Simulation summary

ordered PbSe$_{0.5}$Te$_{0.5}$ (1 0 0) surface in No. 141, thickness t = 6.3 Å | DFT-r2SCAN | computed min. direct gap: 1.513 eV; vs measured: bulk PbSe0.5Te0.5 (alloy, Fm-3m): band gap = 0.3 eV (300 K, optical gap)
HfTa$_{2}$MoC$_{3}$ (11$\bar{2}$0) surface in No. 160, thickness t = 4.7 Å | r²SCAN+SOC | DOS within ~0.2 eV of E$_{F}$: 0.484 states/eV per atom